Calculated properties

B1 HfC; optB88-vdW; lattice parameter a: 4.650 Å [expt.: a = 4.648 Å (B1)]
TiP-type MoC; PBEsol; E_form: 0.00 eV per atom [expt.: MoC (phase not stated): formation enthalpy -2 kcal/mol (298 K)]
rocksalt EuSe; LDA (remark: the same as without the splitting, since it is a metal in LDA); NAC-corrected ω_max at Γ: 160 cm-1 [expt.: zone-centre LO phonon 176 cm⁻¹ (cubic, 4.2 K, Raman scattering)]
hcp Zr; PBE; bulk modulus K: 94 GPa [expt.: bulk modulus 89.24 GPa (298 K)]
olivine-type Tm2ZnS4; BEEF-vdW; E_form: -1.75 eV per atom
α-MnS (Fm-3m); HSEsol; mean atomic volume: 17.1 A^3/atom [expt.: volume 17.82 Å³/atom (diffraction)]
δ-TaN (Fm-3m); optB88-vdW; E_form: -1.02 eV per atom [expt.: TaN (phase not stated): formation enthalpy -252 kJ/mol (298 K)]
InAs; RPBE (remark: without LO-TO splitting); highest-frequency Γ mode without LO–TO splitting: 193 cm-1 [expt.: highest zone-centre phonon 217.4 cm⁻¹ (zincblende, 300 K, polarized micro-Raman)]
chalcopyrite ZnSnP2 (I-42d); PBE+D3; static dielectric constant: 14.3 [expt.: static permittivity 10 (chalcopyrite, 300 K)]
pyrite FeS2, geometry optimized with r2SCAN; r2SCAN with independent particles and HSE06's gap; high-frequency dielectric constant: 11.8 [expt.: electronic permittivity 21.32 (infrared reflectivity oscillator fit)]
scheelite-type SrMoO4; r2SCAN (remark: the highest polar mode's); zone-center TO phonon frequency: 811 cm-1
SrIn2O4 (Pnma); vdW-DF-cx; E_form: -2.11 eV per atom
SnP2S6 (R3), at the r2SCAN+rVV10 geometry; HSE06; calculated lowest direct bandgap: 2.37 eV
antimonselite (Sb2Se3); OFR2; E_form: -0.26 eV per atom [expt.: formation enthalpy -30.5 kcal/mol, or -0.265 eV/atom (298 K, high-temperature calorimetry)]
CsCl-type ZrCo; AM05; net magnetization: 0.00 Bohr magnetons per atom
spinel ZnGa2O4 (Fd-3m); r2SCAN; bulk modulus K: 196 GPa [expt.: bulk modulus 233 GPa (spinel)]